* NaAlI4 [I-4, No. 82]: DD-RSH-CAM computed smallest valence-to-conduction band gap at the same k-point 6.504 eV
* orthorhombic tridymite (SiO2) [C2221], +1.6% uniaxial strain along [100], other dimensions held: HSE06 hybrid DFT computed smallest valence-to-conduction band gap at the same k-point 7.369 eV, strain-induced change in total energy 0.911 meV per atom, uniaxial stress (+ tensile, − compressive) 1.175 GPa; vs observed: unstrained SiO2 (P42/mnm): optical gap 8.75 eV (single crystal, 290 K, optical absorption threshold)
* Ga3P2As [Imm2, No. 44], lattice parameters set to Al3P2As values: HSE12s computed smallest valence-to-conduction band gap at the same k-point 2.308 eV
* K2YBiTe4 [P2/m, No. 10]: B3PW91 computed smallest valence-to-conduction band gap at the same k-point 2.619 eV